Computed values

According to PBEsol, manganese sulfide (MnS₂) (space group #58) (remark: not the ground state) has a maximum spin magnetic moment on a single atom of 0.921 μB. In experiments on MnS2 (Pa-3), the ordered moment is 5 μB (for Mn, 4.2 K). At the HSEsol level, ruthenium silicide (RuSi) (space group #198) (fixed FeSi cell) (remark: doubtful: the step to a band edge, which was taken from another method's bands, may not hold here) shows a calculated bandgap energy of 0.65 eV. As measured, unstrained RuSi (P213) has a band gap of 0.31 eV (activated resistivity). At the PBE level, indium gallium aluminum antimonide (In₂GaAlSb₄) (space group #160) (under uniaxial strain of -1.5% in the [11-20] direction) shows a c of 44.70 angstrom, a D_calc of 5.114 g cm⁻³, an average distance from each atom to its closest neighbor of 2.734 angstrom, a shortest Sb–X distance (X in the first shell) of 2.691 angstrom and a longest Sb bond length in the first coordination shell of 2.869 angstrom. According to PBEsol, cesium silver titanium sulfide (Cs₂Ag₂TiS₄) (space group #132) has a lattice parameter along the a axis of 5.933 angstrom, a c of 13.59 angstrom, a D_calc of 4.564 g cm⁻³ and an average distance from each atom to its closest neighbor of 2.616 angstrom. Measurements on Cs2Ag2TiS4 (P42/mcm) find a = 6.024, c = 13.566 Å (153 K, X-ray diffraction).